Formula; Symmetry; Case; Functional; Remark; Result; experimental value
K3NbO4; Imm2, No. 44; in the Tl3NbO4 lattice; HSE06+BSE; -; "lowest direct exciton binding energy 1.115 eV; refractive index n at 589 nm with electron-hole interaction 1.714"; -
6H-silicon carbide; P63mc, No. 186; +3% biaxial strain parallel to (11-20), zero out-of-plane strain; DFT-PBEsol; without LO-TO splitting; highest-frequency Γ mode without LO–TO splitting 864 cm^-1; unstrained SiC (3-layer polytype, F-43m): highest zone-centre phonon 795 cm⁻¹ (Raman)
Al2ScSn; P4/mmm; -; SOGGA; -; formation energy per atom -0.4 eV atom⁻¹; -
CsCl-type ruthenium monosilicide; Pm-3m, No. 221; -; DFT-PBEsol; -; atomic volume 12 A^3/atom; -
Cu2ZnIn2Se5; Cm, No. 8; -; DFT-r2SCAN; -; Se–neighbour distance averaged over the 4 closest atoms 2.510 Å; -
Ge2STe; Cm, No. 8; (100) biaxial strain, ε = +1.5%; DFT-PBEsol; -; theoretical Eg (direct) 0.350 eV; -
Ti3Pd; Cmcm; -; DFT-PBEsol; -; atomic volume 16 A^3/atom; -
Sr4SnTe5; I4/mmm, No. 139; uniaxial strain ε = -0.75% along [001]; SG4; -; "E_strained − E_unstrained 0.610 meV per atom; uniaxial stress (+ tensile, − compressive) -0.716 GPa"; -
pentacopper silicide (Cu5Si); P-62m, No. 189; -; DFT-r2SCAN; -; formation energy per atom -0.1 eV atom⁻¹; -
SrO2; Cmcm; -; AFQMC; -; cohesive energy (E_coh) 4.431 eV atom⁻¹; -
Na3TaSe2Po2; Fmm2; -; DFT-HSE06; -; theoretical E_gap 1.3 eV; -
Ir; I4/mmm; -; DFT-r2SCAN; -; "N(E) within ~0.2 eV of EF 1.097 states/eV per atom; average vF 7.098 10⁵ m/s"; -
NiPdAg4; Pmmm; -; DFT-PBEsol; -; atomic volume 15 A^3/atom; -
Hf2TiS4Se2; P3m1; -; SevenNet-l3i5+D3(BJ) (machine-learned potential); without LO-TO splitting; highest-frequency Γ mode without LO–TO splitting 349 cm^-1; -
CaAl2Si2-type BaCd2As2; P-3m1, No. 164; under 1 GPa pressure; mBEEF; -; atomic volume 27 A^3/atom; -
Ta2Ti4CN2; C2; -; r2SCAN+SOC; -; theoretical E_gap 0.0 eV; -
HgPO2I; P21/m, No. 11; -; DFT (LDA); -; atomic volume 18 A^3/atom; -
WAu6Sn; P4/mmm, No. 123; -; DFT-r2SCAN; -; N(E) within ~0.2 eV of EF 0.572 states/eV per atom; -
Hf2CrMn3; R-3m, No. 166; -; DFT (LDA); doubtful: it includes the strain energy of another functional's geometry; formation energy per atom -0.1 eV atom⁻¹; -
MnHfBr6; R-3; -; PET-OMat-S (machine-learned potential); -; "Voigt–Reuss–Hill shear modulus 14.52 GPa; VRH-averaged elastic modulus E 34.35 GPa; stiffness matrix element C11 31.85 GPa; stiffness matrix element C12 4.05 GPa; stiffness matrix element C13 12.47 GPa; stiffness matrix element C33 48.20 GPa"; -
Pb5HgSe3Te3; P3m1, No. 156; -; DFT-r2SCAN; without LO-TO splitting; highest-frequency Γ mode without LO–TO splitting 137 cm^-1; -
Xe; P63/mmc; -; vdW-DF3-opt1; -; lowest q = 0 optical phonon frequency ν_opt (minus sign if imaginary) 23.55 cm^-1; -
Ba2InO3F; P4/nmm, No. 129; (001) biaxial strain, ε = +1%; DD-PBE0; -; theoretical E_gap 4.6 eV; unstrained Ba2InO3F (P4/nmm): band gap 4.28 eV (powder, diffuse reflectance)
MgAu2ZnSn; P3m1, No. 156; in the MgAu2ZnAl lattice; r2SCAN+SOC; -; N(E) within ~0.2 eV of EF 0.150 states/eV per atom; -
stannite Cu2HgGeS4; I-42m; -1% biaxial strain in the (110) plane; DFT-r2SCAN; -; strain perpendicular to the (110) plane 0.817 %; -
Mg6Ir2Au; P-3m1, No. 164; -; DFT-HSE06; -; N(E) within ~0.2 eV of EF 0.345 states/eV per atom; -
GaBNAs; P-6m2, No. 187; -; DFT (LDA); doubtful: the gap is so narrow that the bands may be inverted; hole effective mass mh* harmonically averaged over directions 0.176 m_e; -
beta-gallium(III) selenide; -; (010) biaxial strain, ε = +3%; DFT-r2SCAN; -; atomic volume 26 A^3/atom; unstrained Ga2Se3 (Cc): volume 24.56 Å³/atom (diffraction)
NbCo5; Cmmm; -; HSE12s; doubtful: the cell isn't fully relaxed; "N(E) within ~0.2 eV of EF 0.424 states/eV per atom; spin polarisation of the electronic states near the Fermi level 4.73 %; highest spin magnetic moment among all atomic sites 2.515 μ_B"; -
In5Ga2P5As2; R3m, No. 160; (0001) biaxial strain, ε = -0.75%; DFT-PBEsol; without LO-TO splitting; highest-frequency Γ mode without LO–TO splitting 362 cm^-1; -
HgBiOTe; Cmme; at 1.5 GPa; DFT-HSE06; without LO-TO splitting; highest-frequency Γ mode without LO–TO splitting 359 cm^-1; -
K2MgZnAu2Se4; C222, No. 21; -; DFT-HSE06; -; theoretical E_gap 2.6 eV; -